Experiment gives ZnSiAs2 (I-42d) a band gap of 1.74 eV (chalcopyrite, 300 K). B1WC gives chalcopyrite zinc silicon diarsenide a theoretical maximum bandgap in the neighbourhood of the Fermi energy of 1.834 eV and a theoretical electronic gap between occupied and empty levels of 1.834 eV.

SevenNet-0 (machine-learned potential) predicts that ilmenite-type zinc metasilicate (space group R3̄) has an elastic stiffness coefficient c44 of 18.20 GPa and a Poisson's ratio (Voigt–Reuss–Hill average) of 0.367.

As measured, TiSi2 (Fddd) has a work function of 4.1 eV. TM predicts that C40 titanium disilicide (0001) (space group P6₂22) (8.7 Å thin film) has a vacuum work function of 3.8 eV.

HSE06 predicts that Hf₃ZrC₂N₂ (112̄0) (space group R3m) (6.5 Å thin film) has an average DOS within approximately ±0.2 eV of the Fermi level of 0.382 states/eV per atom.

r2SCAN+D3(BJ) predicts that MgCdZn₂O₄ (100) (space group I4̄m2) (11.1 Å thin film) has a theoretical smallest valence-to-conduction band gap at the same k-point of 1.556 eV.

rVV10 predicts that Pb substituting for In (site 1 of 4) in In4Ga4Se7Te (space group Pm) (12.5% Pb) (remark: doubtful) has a net spin magnetic moment per cell of 0.183 μ_B and a max. atomic spin moment ms of 0.029 μ_B.

PBEsol gives Ga₇PAs₆ (space group R3m) a theoretical maximum bandgap in the neighbourhood of the Fermi energy of 0.556 eV and a theoretical electronic gap between occupied and empty levels of 0.556 eV.

In the lab, undoped KTaO3 (Pm-3m) shows a band gap of 3.6 eV (powder, diffuse reflectance absorption spectroscopy). mBEEF predicts that a Cr_{Ta} center in perovskite potassium metatantalate (Cr doping level: 25%) has a theoretical maximum bandgap in the neighbourhood of the Fermi energy of 0.625 eV and a theoretical electronic gap between occupied and empty levels of 0.625 eV.

HSE06 predicts that Fe₂IrAl₃ (110) (space group P4/mmm) (6.2 Å thin film) (remark: doubtful) has a vacuum work function of 4.8 eV.

HSE06 predicts that a Fe_{Sc} center in yttrium orthoscandate (space group Pnma) (Fe doping level: 25%) has a unit cell dimension a of 5.666 Å, a b-axis length of 7.855 Å, a length of lattice vector c of 5.375 Å, an average of the 6 shortest interatomic distances from the doping site of 2.039 Å and a relative change in mean atomic volume of -1.924 %.

LDA predicts that Ba₂IrAuGe (space group P4/nmm) (remark: doubtful: it includes the strain energy of another functional's geometry) has a formation enthalpy of -0.5 eV per atom.

r²SCAN gives a Va_{Au}⁰ center in LaAuS₂ (space group Pmma) (32 atoms/cell) a mean outward NN displacement Δr around the defect of -0.240 Å and a largest host-atom relaxation distance of 0.266 Å.

OFR2 predicts that W substituting for V (site 2 of 4) in HfTa3V4C8 (space group Pm) (1 in 8) has an average DOS within approximately ±0.4 eV of the Fermi level of 0.420 states/eV per atom.

HSE06 predicts that TaRh₂Al (110) (space group P4/mmm) (4.1 Å thin film) (remark: doubtful) has a vacuum work function of 4.4 eV.

PET-MAD-S 1.6+D3(BJ) (machine-learned potential) gives the (010) surface of imiterite (Ag2HgS2) (space group P21/c) (3.9 Å film) an E_surf of 0.7 J/m^2.

r2SCAN+rVV10 gives FrNa₂P (space group Pmmn) a theoretical maximum bandgap in the neighbourhood of the Fermi energy of 0.379 eV and a theoretical electronic gap between occupied and empty levels of 0.379 eV.

r²SCAN gives a Pt_{Cu} center in NiAs-type SnCu (sublattice concentration 1/16) an energy of substitution of -1.3 eV.

PBEsol gives a (111) film of ceric oxide (approximately 9 Å thick) a CBM depth below vacuum of 4.4 eV.

PBEsol gives a Sn_{Al} center (site 1 of 2) in Sc₉Al₃O₂ (space group P3̄m1) (sublattice concentration 1/6) an energy of substitution of -0.7 eV.

r²SCAN gives RbTlAu₂I₄ (010) (space group I222) (8.5 Å thin film) an average distance from each atom to its closest neighbor of 2.838 Å, a slab thickness between the outermost nuclei of 7.915 Å and a shortest interatomic contact of 2.575 Å.

MS1 predicts that the (010) surface of Sc2ZrNiAu2Al3 (space group Amm2) (18.7 Å film) (remark: doubtful: it includes the strain energy of another functional's geometry) has an E_surf of 1.7 J/m^2.

r2SCAN+rVV10 predicts that Mn₂Hg₅ (100) (space group P4/mbm) (9.7 Å thin film) has a magnetic moment of 1.2 μB per atom.

r2SCAN+D3(BJ) predicts that Nb₂CSe₂ (space group R3̄m) has a theoretical electronic band gap of 0.0 eV.

AM05 predicts that a Va_{In}⁰ center (site 2 of 8) in In₈P₅Sb₃ (space group Cm) (32-atom supercell, referenced to the pure elements) (remark: doubtful: it includes the strain energy of another functional's geometry) has a ΔEf of 1.8 eV.

PBEsol gives a neutral Sn vacancy (site 1 of 2) in SnGe7 (space group Pm) (32-atom cell) an average DOS within approximately ±0.4 eV of the Fermi level of 0.196 states/eV per atom.

r2SCAN+rVV10 predicts that a sheet of ZrSnS₄ (space group P2₁/m) (1L) has a CBM depth below vacuum of 5.3 eV.

r²SCAN predicts that an Al_{Mo}⁰ center (next to 12 Al) in WMo₃Cu₂Al₁₀ (space group Cmmm) (32-atom supercell, referenced to the pure elements) has a ΔEf of 2.5 eV.

HSE06 gives MgZr (110) (space group P4/nmm) (10.8 Å thin film) a theoretical electronic band gap of 0.0 eV.

LDA gives Cu₄Al (101̄1) (space group P3̄m1) (9.0 Å thin film) (remark: doubtful: it includes the strain energy of another functional's geometry) an E_surf of 1.6 J/m^2.

r²SCAN predicts that a N_{C}⁰ center in KNiAu₃C₆N₆ (space group P312) (34-atom supercell, referenced to the pure elements) has a ΔEf of 0.9 eV.

HSE06 predicts that HfZrCS (112̄0) (space group R3m) (5.0 Å thin film) (remark: doubtful: it includes the strain energy of another functional's geometry) has an E_surf of 2.4 J/m^2.

HSE06 predicts that dizinc stannate (110) (space group Cmmm) (14.4 Å thin film) has an average distance from each atom to its closest neighbor of 1.947 Å, a slab thickness between the outermost nuclei of 12.21 Å and a shortest interatomic contact of 1.890 Å.